Simulation summary

Formula, Space group, Case, Theory, Remark, Result, experiment
lead metastannate (PbSnO3), Amm2, -, HSE06@PBE, -, calculated smallest direct gap 3.511 eV, "PbSnO3 (Fd-3m): band gap = 2.8 eV (powder, UV-vis diffuse reflectance)"
CuPt-ordered Ga2AsSb, R3m, -, HSE03, -, calculated band gap 0.0 eV, "GaAs0.5Sb0.5 (alloy, F-43m): band gap = 0.81 eV"
HfZrSi2S8, I-4m2, -, GGA-PBEsol, -, hole mass (harmonic mean over directions) 0.964 m_e; shear modulus (Hill average) 43.81 GPa; Young's modulus (Hill average) 113.3 GPa; elastic constant C11 154.5 GPa; elastic constant C12 31.20 GPa, -
Zn2HfGeO6, R-3, on the lattice of Zn2HfSnO6, optB86b-vdW, -, calculated band gap 2.4 eV, -
Mg2CdZnO4, P3m1, +2% biaxial strain in the (11-20) plane, GGA-PBEsol, -, volume 13 Å³/atom, -
Ga5As4Sb, R3m, -, GGA-PBE, -, volume 25 Å³/atom, -
AlGa5Se6, -, "sheet, -1.5% biaxial strain in its plane", GGA-PBE, -, calculated band gap 2.3 eV, -
KNaNiF4, Fmm2, at 7.5 GPa, DFT-LDA, -, net moment 0.0 μB/atom, -
Bi2O2Se, I4/mmm, +3% uniaxial strain along [001], GGA-PBEsol, without LO-TO splitting, top optical phonon 434 cm-1, -
NbMoCSi, R3m, -3.6% biaxial strain in the (11-20) plane, GGA-PBEsol, -, "density of states within about 0.2 eV of the Fermi level 0.753 states/eV per atom; mean Fermi velocity 3.805 10⁵ m/s; energy relative to the unstrained cell 31.18 meV/atom; mean in-plane stress, positive in tension -10.94 GPa", -
CsCu2Br3, Cmcm, -, vdW-DF2, doubtful: it relaxed to a cell whose proportions differ from the given one's by over 8%, volume 33 Å³/atom, volume = 29.52 Å³/atom (diffraction)
K2BiNbO6, Pmm2, -, LAK, -, density of states within about 0.2 eV of the Fermi level 0.195 states/eV per atom, -
BaPbTi2O6, Amm2, at 3 GPa, HSE, -, calculated smallest direct gap 3.540 eV, -
AlBAs2, I212121, -, GGA-PBEsol, -, volume 18 Å³/atom, -
Rh5Ga2As, Pbam, +1.5% biaxial strain in the (100) plane, GGA-PBEsol, -, "density of states within about 0.4 eV of the Fermi level 0.541 states/eV per atom; mean in-plane stress, positive in tension 4.381 GPa", -
Sn2GeSiO8, I-4, +1.6% biaxial strain in the (110) plane, rigid-ion Morse (force field), -, volume 11 Å³/atom, -
GaB4P5, Cm, +1.2% biaxial strain in the (001) plane, GGA-PBEsol, -, lattice constant a 11.13 Å; lattice constant b 3.341 Å; lattice constant c 8.168 Å; density 3.363 g/cm³; mean distance to the nearest neighbour 2.005 Å; shortest distance from P to its first shell of neighbours 1.959 Å, -
Bi2Te2Se, R3m, +1.6% uniaxial strain along [1-100], GLLB-SC, -, hole mass (harmonic mean over directions) 0.119 m_e, -
Cr3Fe3Sn2, Amm2, -, GGA-PBE, -, net moment 0.9 μB/atom, -
GaAl3P3As, R3m, +2% uniaxial strain along [0001], GFN1-xTB (tight binding), -, "energy relative to the unstrained cell 3.096 meV/atom; uniaxial stress, positive in tension 2.263 GPa", -
InGa3As4, Amm2, +1.5% biaxial strain in the (001) plane, GGA-PBEsol, -, lowest optical phonon at the zone centre (negative if imaginary) 45.62 cm⁻¹, -
Cr3Fe3Ge2, Amm2, +4.5% shear strain between [100] and [010], PET-OMat-S (machine-learned potential), -, energy relative to the unstrained cell 1.797 meV/atom; shear stress 1.024 GPa, -
SnSi11, Cm, at 8 GPa, GGA-PBE, -, volume 21 Å³/atom, -
CsKAgTlCl6, P4/nmm, -, GGA-PBEsol, -, density 4.094 g/cm³; mean distance to the nearest neighbour 2.803 Å; lattice constant a 7.389 Å; lattice constant c 10.35 Å; mean distance from the Tl site to its 6 nearest neighbours 2.620 Å, -